Calculated properties

formula & space group & method & result & observed \\
\hline
HgSiF6 & R-3 & r2SCAN & calculated least direct gap 4.02 eV & - \\
BeMgS2 & I-42d, no. 122 & r2SCAN+rVV10 & calculated least direct gap 3.57 eV & - \\
S5Sn4 & P213, no. 198 & HSE06 & calculated least direct gap 1.79 eV & - \\
olivine-type GeMg2Se4 & - & HSE06 & calculated least direct gap 2.55 eV & band gap = 2.02 eV (orthorhombic, single crystal) \\
K2OsF6 & P-3m1 & HSE06 & calculated least direct gap 2.30 eV & - \\
CdCuTe2Tl & Pnma, no. 62 & HSE06 & calculated least direct gap 1.25 eV; calculated band gap with spin-orbit coupling 1.07 eV & - \\
Y2Si7O2 & R-3m & HSE06 & calculated least direct gap 1.63 eV & - \\
In3As2P & I-4m2 & HSE06 & calculated least direct gap 0.73 eV & In3As2P (alloy, F-43m): band gap = 0.7 eV (0 K, transmission edge and photoluminescence) \\
MgO8Si2Sr3 & C2/c, no. 15 & HSE06 & calculated least direct gap 6.58 eV & MgO8Si2Sr3 (monoclinic P21/a, P21/c): band gap = 5.96 eV (powder, diffuse reflectance spectroscopy) \\
O8Pd3Ti & Pm, no. 6 & HSE06 & calculated least direct gap 2.53 eV & - \\
TlSe-type GaInTe2 & I4/mcm, no. 140 & r2SCAN & calculated least direct gap 0.06 eV & - \\
Ti3Po2O10 & Pbcn & HSE06 & calculated least direct gap 3.76 eV; calculated band gap with spin-orbit coupling 2.84 eV; density 6.93 g/cm³; energy above competing phases 23 meV/atom & - \\
delafossite AgAlO2 & R-3m, no. 166 & HSE06 & calculated least direct gap 4.14 eV; calculated band gap with spin-orbit coupling 2.83 eV & optical gap = 3.6 eV (powder, diffuse reflectance) \\
Ag3CrO4 & C2, no. 5 & HSE06 & calculated least direct gap 1.89 eV & - \\
AcZrNbO6 & P312 & PBE0 & calculated least direct gap 6.22 eV; calculated band gap with spin-orbit coupling 6.06 eV; density 6.26 g/cm³; energy above competing phases 40 meV/atom & - \\
Be11N2O22Si7 & P1, no. 1 & HSE06 & calculated least direct gap 6.81 eV & - \\
OSrTeZn & R3m, no. 160 & r2SCAN & calculated least direct gap 2.47 eV & - \\
Ba3N3Tl & P63/m, no. 176 & HSE06 & calculated least direct gap 1.26 eV & - \\
BaGa3Ge15In5Sr3 & R3, no. 146 & HSE06 & calculated least direct gap 0.67 eV & - \\
orthorhombic FeSe2 & - & HSE06 & calculated least direct gap 2.20 eV & - \\
Li2Ni19O32Si6 & C2/m, no. 12 & HSE06 & calculated least direct gap 4.42 eV & - \\
rock-salt CdS & - & r2SCAN & calculated least direct gap 2.39 eV & CdS (P63mc): band gap = 2.53 eV (298 K) \\
Mg11HgAs8 & C2 & r2SCANh & calculated least direct gap 1.91 eV; density 3.73 g/cm³; energy above competing phases 25 meV/atom & - \\
AgScO2 & P63/mmc & HSE06 & calculated least direct gap 4.24 eV; density 5.54 g/cm³; energy above competing phases -28 meV/atom & - \\